DFT results

[LDA] Ca2CdPBi (Cmc21), -2.25% strain along [100], no Poisson relaxation (remark: doubtful: the gap is so narrow that the bands may be crossed or inverted): theoretical minimum direct band gap = 0.068 eV
[PBEsol] RhPtNiGa (F-43m), (110) in-plane biaxial strain of +0.75%: density = 13.36 g/cm³, average distance from each atom to its closest neighbor = 2.568 angstrom, minimum first-shell distance around Rh = 2.567 angstrom, first-shell Rh bond distance (max.) = 2.597 angstrom, strain perpendicular to the (110) plane = -0.712 %
[PET-OMat-S (machine-learned potential)] Li3AgLu4S8 (P-3m1): bulk modulus B_0 = 53 GPa
[r2SCAN] MnBSbO (Pmc21), keeping the MnBAsO lattice: DOS within ~0.4 eV of E_F = 0.202 states/eV per atom, largest local spin magnetic moment μ_spin = 3.633 Bohr magnetons
[PBEsol] CrN2 (P-6m2): effective mass of electrons = 1.17 m_e
[r2SCAN50] Sr4Sn3O10 (I4/mmm), (100) in-plane biaxial strain of +1.6%: theoretical minimum direct band gap = 7.189 eV
[rev-vdW-DF2] Ga6Al2Se5S3 (P3m1): heat of formation = -0.7 eV/atom
[PBEsol] VIr4Co3 (I4/mmm): average volume per atom = 12 Å^3/atom
[RS-DDH] CsHI2 (I4/mcm): theoretical E_gap = 6.0 eV
[rVV10] C2H18CdN2O12S2 (P-1), under 1 GPa (remark: doubtful: the cell isn't fully relaxed): harmonic mean of the directional hole effective masses = 3.961 m_e
[HSE06] MnFeF6 (R-3) (remark: not the ground state): largest local spin magnetic moment μ_spin = 4.403 Bohr magnetons
[r2SCAN] Gd2Cu2In (P4/mbm): elastic stiffness coefficient c33 = 97.48 GPa, elastic stiffness coefficient c44 = 50.20 GPa, largest local spin magnetic moment μ_spin = 7.250 Bohr magnetons, polycrystalline Poisson's ratio ν (Hill average) = 0.291, polycrystalline longitudinal elastic wave velocity v_l = 3.793 km s⁻¹, transverse acoustic velocity v_T in polycrystalline form = 2.060 km s⁻¹ [expt.: ordered moment 7 μB (for Gd, 2 K, saturation magnetisation per Gd)]